Computed values

CdPSe2S (space group C2/m), sheet, 1 layer / r2SCAN+D3(BJ)-ATM / ionisation energy: 6.0 eV
In3Ga2Sn2 (100) (space group C2/m), film 5.1 angstroms in thickness / PBEsol+D3(BJ) / work function φ: 4.2 eV
Rh2ZnSn4 (space group R-3m), neutral Sn interstitial (Sn_i), 28-atom simulation cell / hybrid DFT (HSE06) / DOS near EF (about ±0.4 eV): 0.323 states/eV per atom
Cs2K4I5Br (space group Amm2) / r2SCAN+D4 / heat of formation: -1.9 eV atom⁻¹
Sc3Ir2In3 (space group P-62m), neutral antisite Sc on the Ir sublattice (Sc_Ir), 24-atom simulation cell / DFT (PBEsol) / DOS near EF (about ±0.4 eV): 0.606 states/eV per atom
TaNb2AsP2 (space group Imm2) / DFT (r2SCAN) / computed HOMO-LUMO gap: 0.000 eV
Pb2CdO2Cl2 (space group C2/m), sheet, 1 layer / hybrid DFT (HSE06) / electron affinity: 2.4 eV
MnFe3Co3 (space group Fmm2) / MACE-MPA-0 (machine-learned potential) / volume per atom: 12 Å3/atom
FeIr2 (space group C2/c), neutral C interstitial, 48-atom cell / r2SCAN+rVV10 / DOS near EF (about ±0.4 eV): 0.947 states/eV per atom / net spin magnetic moment per cell: 0.002 μB / maximum site-projected spin moment: 3.179 μB
AuNiSb (space group F-43m) / r2SCAN+rVV10 / volume per atom: 18 Å3/atom
Ti5AlSb2 (101) (space group I4/mcm), film 6.9 angstroms in thickness / DFT (r2SCAN) / average nearest-neighbor distance ⟨dNN⟩: 2.720 angstrom / vertical distance between the film's topmost and bottommost nuclei: 5.738 angstrom / shortest interatomic contact: 2.658 angstrom
Cs6P2Se5S (space group Cm) / DFT (r2SCAN) / volume per atom: 37 Å3/atom
Ta4WC2N3 (space group P3m1), neutral C interstitial (C_i), 40-atom cell, μi = μi(pure element) / DFT (PBEsol) / defect formation enthalpy ΔHf: 4.9 eV
galena (lead sulfide) (space group Fm-3m) / DFT (PBEsol) / volume per atom: 26 Å3/atom; vs expt.: volume 25.86 Å³/atom (120 K, diffraction)
Rb2LiIrH6 (space group P-3m1) / WC / conduction-band effective mass: 1.04 m0
HfZr5FeAs2 (space group Amm2) / DFT (PBEsol) / volume per atom: 19 Å3/atom
Pt8Ag (10-10) (space group P-31m), film 8.3 angstroms in thickness / rVV10 / DOS near EF (about ±0.2 eV): 1.751 states/eV per atom
Pd2NiF8 (100) (space group C2/m), film 13.4 angstroms in thickness / MACE-MPA-0 (machine-learned potential) (remark: not the ground state) / surface energy: 1.0 J m-2
Ga3AlN3As (space group Pm) / PET-OMAD-S (machine-learned potential) / bulk elastic modulus: 133 GPa
L12 Pt3In, Ir atom occupying a Pt lattice site (Ir_Pt), site fraction 1/24 / DFT-LDA (remark: doubtful: it includes the strain energy of another functional's geometry) / substitution energy: 0.8 eV
Sc2NO (001) (space group C2/c), film 8.9 angstroms in thickness / DFT (r2SCAN) / surface energy: 1.4 J m-2
GaAl2As3 (010) (space group Pmn21), film 12.1 angstroms in thickness / SevenNet-0 (machine-learned potential) / surface energy: 0.6 J m-2
Ge3Si3C4 (space group C2), Sn atom occupying a Si lattice site (Sn_Si) (site 3 of 3), site fraction 1/15 / DFT-LDA / DOS near EF (about ±0.4 eV): 0.132 states/eV per atom
H2V2O5 (space group C2/m), (100) surface, 17.9 Å film / hybrid DFT (HSE06) / DOS near EF (about ±0.2 eV): 0.106 states/eV per atom / electron spin polarization in an energy window around EF: 100 % / maximum site-projected spin moment: 0.917 μB